DFT results

PBEsol gives TiSe (titanium monoselenide) in Pnma, No. 62 (+0.8% [100] uniaxial strain) a cell parameter a of 6.453 Å, a cell parameter along the b axis of 3.402 Å, a c of 6.149 Å, a ρ of 6.241 g/cm3, an average nearest-neighbour interatomic distance of 2.517 Å and a shortest Se–X distance (X in the first shell) of 2.517 Å. Measurements on TiSe (Pnma) find a = 6.462, b = 3.494, c = 6.222 Å (diffraction, on the paper's own axes).
LAK gives NaEuCd2 intermetallic in P4/mmm, No. 123 (remark: doubtful) an average vF of 5.372 10⁵ m/s.
PET-OMAD-S (machine-learned potential) gives Ga3N2P in P3m1 an average volume per atom of 13.9 Å3/atom.
PBE gives a sheet of SnPtS4 an ionization energy of 6.06 eV.